Simulation summary

AsCrLaS (P4/nmm) was studied in PET-OMat-S (machine-learned potential), where its cell volume per atom equals 23.7 Å3/atom.
Cu3Ge2Ni3 (R3m) (at a pressure of 3 GPa) was studied in PET-OMat-S (machine-learned potential), where its cell volume per atom equals 11.8 Å3/atom.
MoO5W (Amm2) ((100)-plane biaxial strain: -1%) was studied in MACE-MPA-0 (machine-learned potential), where its cell volume per atom equals 14.1 Å3/atom.
Within PET-MAD-S 1.6 (machine-learned potential), Ti4ZrN5 (Immm) is found to have a cell volume per atom of 10.1 Å3/atom.
Within PBE, LaIn3 (Pm-3m) is found to have a cell volume per atom of 27.8 Å3/atom.
Within MACE-MPA-0 (machine-learned potential), Na2OSb2Ti2 (I4/mmm) ((110)-plane biaxial strain: +2.4%) is found to have a cell volume per atom of 21.2 Å3/atom. Experiment gives unstrained Na2OSb2Ti2 (I4/mmm) a volume of 20.40 Å³/atom (diffraction).
Ag2Au3Pd4Sn3 (P-3m1) ((11-20)-plane biaxial strain: -2.4%) was studied in PBEsol, where its cell volume per atom equals 16.8 Å3/atom.
Within rev-vdW-DF2, MoS2Se6W3 (P3m1) (uniaxial strain ε = -2% along [1-100]) is found to have a cell volume per atom of 20.0 Å3/atom.